According to SCAN, CoAuCu2Sn4 (P2/m) (-3% biaxial strain in the (001) plane, other dimensions held) has a DOS near E_F (about ±0.2 eV) of 0.409 states/eV per atom. At the DFT-LDA level, NiPdSi (No. 216) shows a DOS near E_F (about ±0.2 eV) of 0.569 states/eV per atom, an average Fermi velocity of 7.073 10⁵ m/s, a C11 of 206.8 GPa, a C12 of 175.9 GPa and a C44 of -6.76 GPa. At the vdW-DF-C09 level, Sr2RuO2S2 (Imm2) shows a DOS near E_F (about ±0.2 eV) of 0.444 states/eV per atom. At the GGA-PBE level, IrLiF6 (No. 148) shows a DOS near E_F (about ±0.2 eV) of 0.818 states/eV per atom, a spin polarisation near the Fermi level of -99.99 % and a maximum site-projected spin moment of 1.234 μ_B. According to GGA-PBEsol, NbAl2 (No. 191) has a DOS near E_F (about ±0.2 eV) of 0.596 states/eV per atom and an average Fermi velocity of 4.363 10⁵ m/s. According to optB88-vdW, WSi (Cmmm) (on the lattice of TiSi) has a DOS near E_F (about ±0.2 eV) of 0.769 states/eV per atom and an average Fermi velocity of 6.567 10⁵ m/s. According to GGA-PBE, rock salt NiO (+2.4% (001) biaxial strain, out-of-plane dimension fixed) (remark: not the ground state; doubtful) has a DOS near E_F (about ±0.2 eV) of 1.023 states/eV per atom, an average Fermi velocity of 3.900 10⁵ m/s, a maximum site-projected spin moment of 0.001 μ_B, a strain energy per atom of 57.76 meV atom⁻¹, an average of the two in-plane principal stresses (tension taken as positive) of 13.90 GPa and a spin polarisation near the Fermi level of 8.54 %. When unstrained NiO (Fm-3m) is measured, the ordered moment is 1.9 μB (for Ni). According to GGA-PBEsol, MnTiBa2Sb4 (No. 119) ([110], [001] shear strain component = +2.25%) (remark: doubtful) has a DOS near E_F (about ±0.2 eV) of 0.522 states/eV per atom, a spin polarisation near the Fermi level of -77.87 %, a maximum site-projected spin moment of 3.566 μ_B, a strain energy per atom of 1.323 meV atom⁻¹ and a τ of 0.650 GPa. According to DFT-LDA, CoRh (No. 187) ((0001) biaxial strain, ε = +2%) has a DOS near E_F (about ±0.2 eV) of 1.632 states/eV per atom, an average Fermi velocity of 2.796 10⁵ m/s, a spin polarisation near the Fermi level of 20.84 % and a maximum site-projected spin moment of 1.500 μ_B. At the r²SCAN level, L10 PtFe (No. 123) ((001) biaxial strain, ε = -0.5%) shows a DOS near E_F (about ±0.2 eV) of 0.605 states/eV per atom, an average Fermi velocity of 5.516 10⁵ m/s, a spin polarisation near the Fermi level of -54.60 %, a maximum site-projected spin moment of 3.233 μ_B, a strain energy per atom of 0.683 meV atom⁻¹ and an average of the two in-plane principal stresses (tension taken as positive) of -1.374 GPa. In the lab, PtFe (P4/mmm) shows an ordered moment of 2.8 μB (for Fe, by neutron diffraction, on a bulk sample). At the r²SCAN level, LuPrSn6 (P4/mmm) shows a DOS near E_F (about ±0.2 eV) of 0.699 states/eV per atom, a spin polarisation near the Fermi level of 36.28 % and a maximum site-projected spin moment of 2.187 μ_B. At the GGA-PBE level, ordered Cd0.5Hg0.5S0.5Te0.5 (No. 123) (under 4.5 GPa) shows a DOS near E_F (about ±0.2 eV) of 0.281 states/eV per atom and an average Fermi velocity of 7.353 10⁵ m/s. According to PBE+D3(BJ), VCrS4 (No. 10) ((001) biaxial strain, ε = +2%) has a DOS near E_F (about ±0.2 eV) of 0.627 states/eV per atom, a spin polarisation near the Fermi level of -7.48 %, a maximum site-projected spin moment of 2.102 μ_B, a strain energy per atom of 5.722 meV atom⁻¹ and an average of the two in-plane principal stresses (tension taken as positive) of 2.564 GPa. According to AM05, TiNbSr2O6 (No. 123) ([110], [001] shear strain component = +0.75%) has a DOS near E_F (about ±0.2 eV) of 0.199 states/eV per atom. At the GGA-PBE level, GaBNP (Pm) (on the lattice of AlBNP) shows a DOS near E_F (about ±0.2 eV) of 0.092 states/eV per atom. At the GGA-PBE level, CuSr2O3 (No. 71) shows a DOS near E_F (about ±0.2 eV) of 0.124 states/eV per atom. According to GGA-PBEsol, TaSiC2 (No. 186) (using the TiSiC2 cell parameters) has a DOS near E_F (about ±0.2 eV) of 0.303 states/eV per atom. According to PBE+D3(BJ), AlPd3Ti2Cl2 (No. 119) has a DOS near E_F (about ±0.2 eV) of 0.644 states/eV per atom. According to GGA-PBE, ordered Hf0.25Ti0.75Si (No. 47) has a DOS near E_F (about ±0.2 eV) of 0.553 states/eV per atom. At the SCAN level, hexagonal NiSe (P63/mmc) (at 7.5 GPa) shows a DOS near E_F (about ±0.2 eV) of 0.585 states/eV per atom and an average Fermi velocity of 4.360 10⁵ m/s. According to GGA-PBEsol, NaCl-type LaS has a DOS near E_F (about ±0.2 eV) of 0.547 states/eV per atom, an average Fermi velocity of 7.217 10⁵ m/s and a T_m of 2599 K. In the lab, it shows a melting point of 2300 °C. According to r²SCAN, ordered Hf0.8Ti0.2N (No. 139) has a DOS near E_F (about ±0.2 eV) of 0.336 states/eV per atom. According to vdW-DF, TaNbCSi (No. 160) (using the ZrTaCSi cell parameters) has a DOS near E_F (about ±0.2 eV) of 0.693 states/eV per atom and an average Fermi velocity of 4.814 10⁵ m/s. At the GGA-PBEsol level, AlNi (No. 187) shows a DOS near E_F (about ±0.2 eV) of 0.380 states/eV per atom and an average Fermi velocity of 6.235 10⁵ m/s.